{"formula": "In3PS3", "sg": "Pmn21, orthorhombic", "xc": "r²SCAN+rVV10", "volume [Å³ per atom]": 26.2}
{"formula": "CuTe2Se2", "sg": "C2/c", "xc": "r²SCAN+rVV10", "volume [Å³ per atom]": 25.9}
{"formula": "Cs4B9S9", "sg": "P-1, triclinic", "xc": "r²SCAN", "volume [Å³ per atom]": 24.7, "experimental value": "volume 23.97 Å³/atom (diffraction)"}
{"formula": "Fr2KYF6", "sg": "Fm-3m, cubic", "xc": "r²SCAN", "volume [Å³ per atom]": 21.5}
{"formula": "LaSc3Al8", "sg": "R3m", "xc": "r²SCAN", "volume [Å³ per atom]": 19.2}
{"formula": "Sc3RhGa2AlGe2", "sg": "Amm2, orthorhombic", "xc": "r²SCAN", "volume [Å³ per atom]": 17.2}
{"formula": "Ba2CaTaO6", "sg": "C2/m, monoclinic", "xc": "r²SCAN", "volume [Å³ per atom]": 15.4}
{"formula": "Eu2TeI2", "sg": "P-3m1", "xc": "r²SCAN+rVV10", "volume [Å³ per atom]": 39.9}